Computed values

compound	space group	theory	result	expt.
monazite-type VLaO4	-	PBE+U	lattice parameter along the a axis 6.770 Å; cell length b 7.342 Å; c lattice constant 8.455 Å; lattice angle β 125.52 degrees	b = 7.281, c = 6.722 Å (monoclinic (monazite type), powder, P21/n setting, XRD reference data, on the paper's own axes)
beta-Na2S2	-	vdW-DF3-opt2	lattice parameter along the a axis 4.444 Å; c lattice constant 10.134 Å	a = 4.494, c = 10.228 Å (X-ray rotation and powder photographs)
PdCs2Se8	#142	HSE06+D3	lattice parameter along the a axis 14.762 Å; c lattice constant 12.599 Å	-
IrSb3	#204	DFT-r2SCAN	cohesive energy E_coh 4.09 eV per atom	-